Simulation summary

crystal  symmetry  system  measured  theory  remark  result
monoclinic CdHg2Mg3Te6  C2/m  -  -  GGA-PBEsol  -  lowest optical phonon at the zone centre (negative if imaginary) 25.81 cm⁻¹
B27 titanium monosilicide  -  ε_biax = +1% in the (001) plane, all other strains zero  unstrained TiSi (Pnma): band gap 0 eV (metallic, no gap)  WC  -  computed band gap 0.0 eV
trigonal S2Te2WZr  P3m1  at a pressure of 6 GPa  -  r2SCAN+rVV10  -  lattice constant a 3.444 Å; lattice constant c 12.52 Å; density 7.672 g/cm³; mean distance to the nearest neighbour 2.571 Å; shortest distance from S to its first shell of neighbours 2.439 Å; longest distance from S to its first shell of neighbours 2.479 Å
tetragonal AlGa2InSb4  P-42m  (001) plane strained biaxially by +1%  -  GGA-PBEsol  -  volume 30 Å³ per atom
orthorhombic AsFeSb  Pmn2_1  -  -  r²SCAN  -  density 8.036 g/cm³; mean distance to the nearest neighbour 2.429 Å; lattice constant a 3.031 Å; lattice constant b 5.511 Å; lattice constant c 6.246 Å; mean distance from the Fe site to its 6 nearest neighbours 2.469 Å
cubic O6PScSr2  Fm-3m  -  -  MACE-MPA-0 (machine-learned potential)  -  lowest optical phonon at the zone centre (negative if imaginary) 128.6 cm⁻¹
cubic Fr2H6Pd  Fm-3m  at a pressure of 4 GPa  -  r²SCAN  -  lattice constant a 8.589 Å; density 5.855 g/cm³; mean distance to the nearest neighbour 1.946 Å; shortest distance from H to its first shell of neighbours 1.622 Å; longest distance from H to its first shell of neighbours 1.622 Å; change in volume -17.95 %
rhombohedral PSe3Zn  R-3  -  -  vdW-DF2  -  hole mass (harmonic mean over directions) 0.803 m_e
trigonal LaLu2NO2  P-3m1  -  -  r²SCAN  -  formation energy -2.8 eV per atom
monoclinic AlCl4SeTa  C2  -  -  GGA-PBEsol  -  lowest optical phonon at the zone centre (negative if imaginary) 32.76 cm⁻¹
orthorhombic Se4TeZn5  Immm  -  -  GGA-PBEsol  -  formation energy -0.4 eV per atom
tetragonal Au2NiZn3  P4/mmm  -  -  HSE  -  computed band gap 0.0 eV
CsCl-type CuPd  -  -  formation enthalpy -25.3 kJ/mol  HSE  doubtful: it includes the strain energy of another functional's geometry  formation energy -0.2 eV per atom
tetragonal Mo4TaTiW2  P4/mmm  -  -  EAM (force field)  -  volume 16 Å³ per atom
orthorhombic C3HfMoTi  Imm2  -  -  PET-OMAD-S (machine-learned potential)  -  volume 11 Å³ per atom
orthorhombic Mn2TaTi4V3  Amm2  uniaxial [100] strain of +3%  -  GGA-PBEsol  -  lowest optical phonon at the zone centre (negative if imaginary) 60.84 cm⁻¹
monoclinic CdHgSe2  Cm  (001) plane strained biaxially by +0.75%  -  r²SCAN  without LO-TO splitting  highest zone-center phonon 179 cm⁻¹
trigonal Ca3Se2Te  P-3m1  -  -  DD-RSH-CAM  -  computed smallest direct gap 3.649 eV
tetragonal AlNaO4Si  I-4  -  AlNaO4Si (nepheline, P63): static permittivity 6.82 (natural mineral)  GGA-PBEsol  -  static dielectric constant 5
tetragonal Ba2O4V  I4/mmm  (100) plane strained biaxially by +2%  -  HSE  -  largest spin moment on one atom 0.847 μB; energy relative to the unstrained cell 6.643 meV/atom; mean in-plane stress, positive in tension 3.355 GPa
monoclinic AsSbSe2Te  Cm  -  -  r2SCAN+D3(BJ)  -  volume 28 Å³ per atom
monoclinic Al2GaN2P  Cm  ε_biax = +2.4% in the (100) plane, all other strains zero  -  r²SCAN  -  computed smallest direct gap 0.780 eV
tetragonal Fe2La2O3S2  I4/mmm  -  -  r²SCAN  -  formation energy -2.3 eV per atom
orthorhombic Ni2W  Cmcm  -  -  HSE  doubtful: it includes the strain energy of another functional's geometry  formation energy 0.0 eV per atom